{"compound": "Cs2InGaTe4", "space_group": "C2/c", "method": "r2SCAN+rVV10", "average volume per atom [A^3/atom]": 41.0}
{"compound": "LiAl2PS2", "space_group": "Cmc21", "method": "r2SCAN meta-GGA", "average volume per atom [A^3/atom]": 20.1}
{"compound": "Hg2As3P", "space_group": "Cm", "method": "r2SCAN meta-GGA", "average volume per atom [A^3/atom]": 24.6}
{"compound": "cinnabar-type mercury(II) selenide", "space_group": "P3121", "method": "r2SCAN meta-GGA", "average volume per atom [A^3/atom]": 27.8, "experiment": "HgSe (F-43m): volume 28.07 Å³/atom (diffraction)"}
{"compound": "PtHfO4", "space_group": "P2/m", "method": "r2SCAN meta-GGA", "average volume per atom [A^3/atom]": 11.6}
{"compound": "Hg2SiSe4", "space_group": "Pc", "method": "r2SCAN+rVV10", "average volume per atom [A^3/atom]": 25.9}
{"compound": "BS (boron monosulfide)", "space_group": "R-3m", "method": "rev-vdW-DF2", "average volume per atom [A^3/atom]": 13.7}
{"compound": "AgAuInAlTe4", "space_group": "I-4", "method": "HSE06+D3", "average volume per atom [A^3/atom]": 30.4}
{"compound": "PbPdO2", "space_group": "Imma", "method": "r2SCAN+rVV10", "average volume per atom [A^3/atom]": 14.9, "experiment": "volume 15.05 Å³/atom (diffraction)"}
{"compound": "Pb2Ni3O8", "space_group": "C2/m", "method": "r2SCAN+U", "average volume per atom [A^3/atom]": 12.6}
{"compound": "In4GeS4", "space_group": "Pa-3", "method": "r2SCANh", "average volume per atom [A^3/atom]": 25.7, "experiment": "volume 24.75 Å³/atom (diffraction)"}
{"compound": "HgSn2Se3", "space_group": "R3m", "method": "r2SCAN+rVV10", "average volume per atom [A^3/atom]": 28.1}